Simulation summary

Crystal	Space group	Case	Theory	Remark	Result	expt.
Zn5MgS2Te4	Cm	-	HISS	-	calculated energy gap 2.66 eV	-
Al2PAs	P-4m2	-1% biaxial strain in the (110) plane	PET-MAD-S 1.6+D3(BJ) (machine-learned potential)	-	E(ε) − E(0) 1.533 meV atom⁻¹; direction-averaged in-plane stress σip (positive for tension) -1.180 GPa	-
Mg2NaCsAs2	P4mm	-	r2SCAN	-	average volume per atom 29.2 Å3/atom	-
ThMgN2	Pmmn	-	PBEsol	-	effective mass of electrons 0.33 m_e	-
GaNiMo	I4mm	at the lattice parameters of TaNiGa	PBEsol	-	near-Fermi-level density of states (DOS, window half-width ≈ 0.2 eV) 0.668 states/eV per atom; average Fermi velocity 3.536 10⁵ m/s; isotropically averaged Drude plasma energy 4.607 eV; ωp (basal plane) 4.997 eV; Drude plasma frequency for light polarized along c 3.704 eV; (ρλ)_avg over directions 10.22 10⁻¹⁶ Ω m²	-
CaMnF6	R-3	-4.5% uniaxial strain along [0001], other dimensions held	r2SCAN	-	min. optical phonon freq. at Γ (imag. as negative) 122.3 1/cm	-
PbMnSc	P63/mmc	-	MACE-MPA-0 (machine-learned potential)	-	min. optical phonon freq. at Γ (imag. as negative) 54.41 1/cm	-
BeSiBi2	I-42d	-	PET-OMAD-S (machine-learned potential)	-	average volume per atom 26.7 Å3/atom	-
CoI3	R-3	at 1.5 gigapascals	HSE06	-	calculated smallest direct gap 1.685 eV	-
HfSc2MgO6	R3	-	r2SCAN	-	C33 258.4 GPa; C44 84.86 GPa; Hill-averaged Poisson ratio 0.291; vL (polycrystal) 7.200 km/s; shear sound speed (polycrystalline) 3.911 km/s; ΘD (elastic) 574.2 K	-
ordered In0.5Al0.5Bi	P-4m2	at the lattice parameters of InAlSb2	PET-OMAD-S (machine-learned potential)	without LO-TO splitting	highest optical phonon frequency at Γ 312 1/cm	-
1T-NiTe2	P-3m1	-	rSCAN	-	near-Fermi-level density of states (DOS, window half-width ≈ 0.2 eV) 0.506 states/eV per atom; average Fermi velocity 5.808 10⁵ m/s	-
PbCaSeO6	P312	-	G0W0+BSE	-	ground-state direct-exciton binding energy 0.575 eV; index of refraction at 589 nm (excitons included) 2.161	-
ZrOHI	R-3m	-	r²SCAN+D3(BJ)	without LO-TO splitting	highest optical phonon frequency at Γ 1250 1/cm	-
BaCaMgTe3	Cmcm	-3% biaxial strain in the (100) plane	PET-OMat-S (machine-learned potential)	-	average volume per atom 34.0 Å3/atom	-
Ti4Al3	P6/mmm	+3% shear strain between [1-100] and [0001]	r2SCAN	without LO-TO splitting	highest optical phonon frequency at Γ 502 1/cm	-
ordered Ga2Te1.5Se1.5	P1	at 2 gigapascals	r2SCAN	-	min. optical phonon freq. at Γ (imag. as negative) 46.34 1/cm; average high-frequency dielectric constant 8.329; mean long-wavelength refractive index 2.886	-
Hf4Sn2Bi5Sb	Fmm2	-	PBEsol	-	calculated energy gap 0.00 eV	-
ordered AlP0.5Sb0.5	R3m	uniaxial strain ε = +2.25% along [0001]	r2SCAN	-	min. optical phonon freq. at Γ (imag. as negative) 49.08 1/cm	-
PbNa2Br4	Cmmm	-	LDA	-	calculated energy gap 2.93 eV	-
CoZr5	P4/mmm	shear strain of +4.5% between the [100] and [001] directions	EAM (force field)	-	E(ε) − E(0) 7.531 meV atom⁻¹; shear stress 2.601 GPa	-
InGa3P3As	R3m	-1.5% biaxial strain in the (0001) plane, other dimensions held	r²SCAN0	-	calculated smallest direct gap 2.200 eV	-
TiAl3-type Pd3V	-	ε_biax = -1% in the (001) plane	PBEsol	-	near-Fermi-level density of states (DOS, window half-width ≈ 0.2 eV) 0.838 states/eV per atom; average Fermi velocity 2.987 10⁵ m/s; spin polarization around the Fermi energy 19.32 %; largest local magnetic moment (spin contribution) 0.339 Bohr magnetons; E(ε) − E(0) 2.530 meV atom⁻¹; direction-averaged in-plane stress σip (positive for tension) -2.832 GPa	-
Bi3SbTe6	Pm	-	MACE-MPA-0+D3(BJ) (machine-learned potential)	-	enthalpy of formation -0.23 eV atom⁻¹	-
magnesium monosulfide (MgS)	P42/mnm	-	PET-OMat-S+D3(BJ) (machine-learned potential)	-	average volume per atom 23.1 Å3/atom	MgS (Fm-3m): volume 17.61 Å³/atom (diffraction)
Au5Sr	F-43m	-	mBEEF	-	enthalpy of formation -0.50 eV atom⁻¹	-
Ta3HfC4	Pm-3m	-	HSE06	-	calculated energy gap 0.00 eV	-
FeHf4	I4/m	at 6 gigapascals	r2SCAN	without LO-TO splitting	highest optical phonon frequency at Γ 196 1/cm	-
SnPbMg2Te4	Pmm2	-	PBEsol	doubtful	average high-frequency dielectric constant 19.45; mean long-wavelength refractive index 4.410	-
NbTa6	R-3	-	PBEsol	-	C33 290.9 GPa; C44 60.62 GPa; Hill-averaged Poisson ratio 0.358; vL (polycrystal) 4.274 km/s; shear sound speed (polycrystalline) 2.007 km/s; ΘD (elastic) 258.5 K	-
ordered CdS0.375Se0.625	R3m	-	PBEsol	-	calculated smallest direct gap 0.527 eV	-
Cu2InScO4	P2/m	-	PET-OMAD-S (machine-learned potential)	-	K0 138 GPa	-